Task: estimate the r2SCAN result for beta-Li3PO4 (Pmn21).
Answer: calculated largest gap near EF 6.948 eV and calculated occupied-unoccupied gap 6.948 eV
Experiment gives Li3PO4 (Pnma) an optical gap of 8.16 eV (single crystal, 293 K, optical absorption edge at K = 100 cm-1).

Q: What does r2SCAN give for body-centered tetragonal ZnO (under +3% of biaxial strain in the (001) plane)?
A: The calculated largest gap near EF is 1.062 eV and the calculated occupied-unoccupied gap is 1.062 eV.
As measured, unstrained ZnO (P63mc) has a band gap of 3.4 eV.

Task: estimate the PW91 result for a neutral C-site vacancy (next to 4 Si) in HfSi₄C₅ (I4̄) (40-atom cell).
Answer: calculated largest gap near EF 0.953 eV and calculated occupied-unoccupied gap 0.000 eV

Task: estimate the HSE03 result for Zn₂Pb₄SeTe₅ (Pm).
Answer: calculated largest gap near EF 0.860 eV and calculated occupied-unoccupied gap 0.860 eV

Q: What does r2SCAN give for wadsleyite (Mg₂SiO₄) (Imma)?
A: The calculated largest gap near EF is 5.436 eV and the calculated occupied-unoccupied gap is 5.436 eV.
When Mg2SiO4 (forsterite, Pnma) is measured, the optical gap is 7.5 eV (single crystal, onset of absorption, possibly excitonic, band gap may be higher, optical transmission).

Q: What does HSEsol give for Al₅GaN₆ (P3m1)?
A: The calculated largest gap near EF is 4.798 eV and the calculated occupied-unoccupied gap is 4.798 eV.

Q: What does mBJ give for Ga substituting for Si in β-Si₃N₄ (P6₃/m) (1 in 12)?
A: The calculated largest gap near EF is 4.980 eV and the calculated occupied-unoccupied gap is 0.000 eV.
Experimentally, undoped Si3N4 (cubic spinel, Fd-3m) has a band gap of 4.8 eV (powder, soft X-ray absorption and emission spectroscopy).

Task: estimate the HSE06@PBE result for a neutral O vacancy (site 1 of 4) in MgZn3O4 (P3m1) (32-atom cell).
Answer: calculated largest gap near EF 2.038 eV and calculated occupied-unoccupied gap 2.038 eV
Experiment gives Mg0.25Zn0.75O (alloy, wurtzite, P63mc) a band gap of 3.8 eV (film, 300 K, optical absorption).

Task: estimate the AM05+U result for CuP₂ (P2₁/c).
Answer: calculated largest gap near EF 0.748 eV and calculated occupied-unoccupied gap 0.748 eV
When it is measured, the band gap is 1.55 eV (optical absorption edge at room temperature).

Task: estimate the r2SCAN0 result for Cr₂CoO₄ spinel.
Answer: calculated largest gap near EF 5.115 eV, calculated occupied-unoccupied gap 5.115 eV and maximum site-projected spin moment 2.897 μ_B
Experimentally, it has a band gap of 2.5 eV (single crystal, 10 K, optical conductivity onset from reflectivity).

Q: What does PBE give for Zr substituting for Y in Al₂YLaO₆ (R32) (1 in 4)?
A: The calculated largest gap near EF is 3.896 eV and the calculated occupied-unoccupied gap is 0.000 eV.

Q: What does PBE0@PBE give for Zn4SeS3 (P-43m)?
A: The calculated largest gap near EF is 3.698 eV and the calculated occupied-unoccupied gap is 3.698 eV.

Task: estimate the PBE result for Bi substituting for Sn (site 1 of 2) in Sn2GeSiO8 (Cmm2) (1 in 8) (remark: doubtful: the moment doesn't fit the electron count, so bands are partly filled on this k-mesh).
Answer: calculated largest gap near EF 0.589 eV and calculated occupied-unoccupied gap 0.000 eV

Q: What does HSE06 give for a neutral C-site vacancy (site 1 of 2) in 4H-SiC (72-atom cell) (remark: doubtful: the moment doesn't fit the electron count, so bands are partly filled on this k-mesh)?
A: The calculated largest gap near EF is 1.674 eV, the calculated occupied-unoccupied gap is 0.000 eV, the net μ_spin per cell is 1.5 μ_B and the maximum site-projected spin moment is 0.102 μ_B.
Measurements on undoped SiC (4H, P63mc) find a band gap of 3.23 eV (approximate).

Task: estimate the SCAN result for a neutral Ge self-interstitial in Ge₃SiO₈ (C2) (24-atom cell).
Answer: calculated largest gap near EF 2.977 eV and calculated occupied-unoccupied gap 2.977 eV

Task: estimate the vdW-DF-C09 result for a neutral Al vacancy (3-fold site) in Al2NP (R3m) (28-atom cell).
Answer: calculated largest gap near EF 0.316 eV and calculated occupied-unoccupied gap 0.000 eV

Q: What does PBE give for a neutral O-site vacancy (site 2 of 6) in Zr₃Hf₃N₄O₆ (Cm) (32-atom cell)?
A: The calculated largest gap near EF is 1.753 eV and the calculated occupied-unoccupied gap is 0.824 eV.

Task: estimate the HSE06@PBE result for Ga₃PAs₂ (Imm2).
Answer: calculated largest gap near EF 1.685 eV and calculated occupied-unoccupied gap 1.685 eV

Q: What does PW91 give for ZrHfSi₂O₈ (I4̄m2)?
A: The calculated largest gap near EF is 4.853 eV and the calculated occupied-unoccupied gap is 4.853 eV.

Q: What does HSE06+D4 give for GaCd₂CuS₄ (I4̄2m)?
A: The calculated largest gap near EF is 1.896 eV and the calculated occupied-unoccupied gap is 1.896 eV.

Task: estimate the GFN1-xTB (tight binding) result for AgCuI2 (P3m1).
Answer: calculated largest gap near EF 2.633 eV and calculated occupied-unoccupied gap 2.633 eV

Task: estimate the B3LYP result for a neutral Zn-site vacancy in ZnMgO₂ (R3̄m) (28-atom cell) (remark: doubtful: the moment doesn't fit the electron count, so bands are partly filled on this k-mesh).
Answer: calculated largest gap near EF 4.346 eV, calculated occupied-unoccupied gap 0.000 eV, net μ_spin per cell 1.5 μ_B and maximum site-projected spin moment 0.123 μ_B
Experimentally, Mg0.5Zn0.5O (alloy) has a band gap of 4.5 eV (film).

Q: What does r2SCAN give for Ga₂InAlO₆ (R3)?
A: The calculated largest gap near EF is 3.433 eV and the calculated occupied-unoccupied gap is 3.433 eV.

Task: estimate the LDA result for a neutral Ga-site vacancy (site 1 of 3) in Al₃Ga₃P₂As₄ (P3m1) (36-atom cell).
Answer: calculated largest gap near EF 0.298 eV and calculated occupied-unoccupied gap 0.000 eV

Task: estimate the AM05 result for a neutral Li interstitial in rock-salt NaCl (Fm-3m) (32-atom cell).
Answer: calculated largest gap near EF 5.132 eV and calculated occupied-unoccupied gap 0.000 eV
Measurements on undoped NaCl (NaCl structure, Fm-3m) find a band gap of 8.6 eV.

Task: estimate the PBEsol result for rutile TiO₂ (P4₂/mnm).
Answer: calculated largest gap near EF 1.831 eV and calculated occupied-unoccupied gap 1.831 eV
Measurements on it find a band gap of 3.05 eV (rutile, approximate).

Q: What does PBE0@PBE give for a neutral O-site vacancy (site 2 of 4) in SnSi₃O₈ (C2) (24-atom cell)?
A: The calculated largest gap near EF is 5.487 eV and the calculated occupied-unoccupied gap is 5.487 eV.

Task: estimate the vdW-DF-C09 result for Te substituting for I in B1 KI (1 in 16).
Answer: calculated largest gap near EF 3.121 eV and calculated occupied-unoccupied gap 0.000 eV
In experiments on undoped KI (Fm-3m), the band gap is 6.17 eV.

Task: estimate the HSE03 result for Al substituting for Si in orthorhombic MgSiN₂ (25% Al).
Answer: calculated largest gap near EF 4.490 eV, calculated occupied-unoccupied gap 0.000 eV, net μ_spin per cell 1 μ_B and maximum site-projected spin moment 0.157 μ_B
Experiment gives undoped MgSiN2 (wurtzite-type superstructure, orthorhombic, Pna21) a band gap of 5.6 eV (powder, X-ray absorption and emission spectroscopy).

Task: estimate the HSE06@PBE result for a neutral Al-site vacancy (site 3 of 3) in Al₃Ga₂InN₆ (Cm) (36-atom cell).
Answer: calculated largest gap near EF 1.219 eV, calculated occupied-unoccupied gap 0.341 eV, net μ_spin per cell 3 μ_B and maximum site-projected spin moment 0.252 μ_B

Task: estimate the r2SCAN result for a sheet of InTe.
Answer: calculated largest gap near EF 1.869 eV and calculated occupied-unoccupied gap 1.869 eV

Q: What does PBE give for S (P3₁21)?
A: The calculated largest gap near EF is 1.939 eV and the calculated occupied-unoccupied gap is 1.939 eV.
In the lab, S (Fddd) shows a band gap of 2.5 eV.